First-principles data

- Ta<sub>2</sub>Sr<sub>2</sub>O<sub>7</sub> (Cmcm, No. 63): r²SCAN theoretical density 6.99 g cm⁻³, decomposition energy (negative if stable) -11 meV/atom, cohesive energy of the solid 6.91 eV/atom
- NaAgC<sub>2</sub>O<sub>6</sub> (I4/m, No. 87): r²SCAN magnetic moment 0.00 Bohr magnetons per atom
- ZrCuSiAs-type ZnLaAsO: r²SCAN magnetic moment 0.00 Bohr magnetons per atom
- AlNaS<sub>2</sub> (R-3m, No. 166): a learned potential, quasi-harmonic to first order, on a structure that the potential relaxed and DFT didn't MLIP-predicted CLTE at T = 300 K, averaged over the three axes 15.0 10⁻⁶/K, Grüneisen γ (300 K, ML potential) 1.43, thermal pressure coefficient at 300 K from a machine-learning potential 2.96 MPa/K, a-axis CTE at 300 K (MLIP) 11.9 10⁻⁶/K, α<sub>b</sub> (300 K, MLIP) 11.9 10⁻⁶/K, α<sub>c</sub> (300 K, MLIP) 21.2 10⁻⁶/K
- Cs2ScTaTe6 (Fm-3m): r²SCAN G 18 GPa, Young's modulus 47 GPa
- ZrNa<sub>2</sub>S<sub>3</sub> (Imm2, No. 44): r²SCAN theoretical density 3.06 g cm⁻³, cohesive energy of the solid 4.45 eV/atom
- Zn<sub>4</sub>Cs<sub>3</sub>Sb<sub>5</sub>O<sub>18</sub> (C2, No. 5): r2SCAN+rVV10 bulk elastic modulus 57 GPa
- NiMn<sub>2</sub>Na<sub>3</sub>P<sub>3</sub> (Cmme, No. 67): r²SCAN ΔE<sub>f</sub> -0.61 eV/atom
- Rh<sub>2</sub>SrSb<sub>2</sub> (P4/nmm, No. 129): r²SCAN (remark: the magnetic order is undecided) maximum local magnetic moment 0.31 μ_B, saturation magnetization 0.00 T, magnitude of the spin polarisation of the Fermi-level density of states 0.0 %, energy by which FM order is favored over the best competing order -1 meV per magnetic atom
- BeNiSi (Pnma, No. 62): r²SCAN G 97 GPa, Young's modulus 246 GPa
- MoCrCl<sub>6</sub> (Fdd2, No. 43): PBE magnetic moment 0.75 Bohr magnetons per atom
- Zr2Si (Pnma): r²SCAN cell volume per atom 19.9 Å³ per atom; vs lab value: Zr2Si (I4/mcm): volume = 19.39 Å³/atom (diffraction)
- AsSeS (P3121): r²SCAN decomposition energy (negative if stable) 33 meV/atom
- LiAlS2 (F-43m): HSE06 computed band-gap energy 1.21 eV
- LaMnSnH (P4/nmm): r2SCAN+rVV10 theoretical density 6.62 g cm⁻³, decomposition energy (negative if stable) -40 meV/atom, cohesive energy of the solid 4.06 eV/atom, density of states at the Fermi level 0.02 per eV per atom
- Mg3Si2O5(OH)4 (P31m): r2SCAN+rVV10 theoretical density 2.62 g cm⁻³, decomposition energy (negative if stable) -11 meV/atom, cohesive energy of the solid 5.24 eV/atom; vs lab value: density = 2.55 g/cm³ (lizardite)
- TaFeSr<sub>2</sub>O<sub>6</sub> (P2<sub>1</sub>/c, No. 14): r2SCAN+U maximum local magnetic moment 4.03 μ_B, saturation magnetization 0.00 T, energy by which FM order is favored over the best competing order -23 meV per magnetic atom
- RaPbF6 (R-3m): r²SCAN computed direct band gap 3.90 eV
- MgAlBO4 (Pnma): r²SCAN theoretical density 3.46 g cm⁻³, decomposition energy (negative if stable) -12 meV/atom, cohesive energy of the solid 6.29 eV/atom; vs lab value: density = 3.48 g/cm³ (sinhalite, single crystal)
- NbKCl<sub>6</sub> (Cc, No. 9): r2SCAN+rVV10 ΔE<sub>f</sub> -1.76 eV/atom
- Cu<sub>4</sub>Y<sub>4</sub>K<sub>2</sub>Se<sub>9</sub> (C2/m, No. 12): r²SCAN ΔE<sub>f</sub> -1.51 eV/atom
- BaYCuTe3 (Cmcm): r2SCAN+rVV10 magnetic moment 0.00 Bohr magnetons per atom
- Zn<sub>3</sub>Na<sub>2</sub>KSb<sub>3</sub> (Cm, No. 8): HSEsol magnetic moment 0.00 Bohr magnetons per atom
- Li<sub>3</sub>BO<sub>3</sub> (P6<sub>3</sub>/m, No. 176): r²SCAN ΔE<sub>f</sub> -2.40 eV/atom
- FeWCl6 (Cc): r2SCAN+U+rVV10 theoretical density 3.97 g cm⁻³, decomposition energy (negative if stable) 18 meV/atom
- ordered Rb<sub>0.5</sub>Li<sub>0.5</sub>LuO<sub>2</sub> (R3m, No. 160): r2SCANh ΔE<sub>f</sub> -3.03 eV/atom
- CrCuO<sub>4</sub> (I-4, No. 82): r²SCAN computed band-gap energy 0.74 eV
- Mg<sub>3</sub>Cu<sub>2</sub>S<sub>4</sub> (R-3m, No. 166): HSE06 computed direct band gap 2.89 eV
- BiKCs<sub>2</sub>Br<sub>6</sub> (I4/m, No. 87), gap: HSE06, wavelength: 805, thickness: 500: PBE with spin-orbit coupling, by independent particles and with the shift to HSE06's gap, at 805 nm index of refraction at λ = 805 nm with spin–orbit interaction (if hν is below the direct bandgap) 1.97, birefringence at 805 nm (if below the direct band gap, with SOC) 0.009
- NaZnSb (P-6m2): HSE06 computed band-gap energy 0.55 eV
- LuPrO<sub>3</sub> (Cmcm, No. 63): r²SCAN ΔE<sub>f</sub> -3.67 eV/atom
- Al<sub>3</sub>CuAs<sub>2</sub>Se<sub>2</sub> (P-4m2, No. 115): HSE06 computed direct band gap 2.03 eV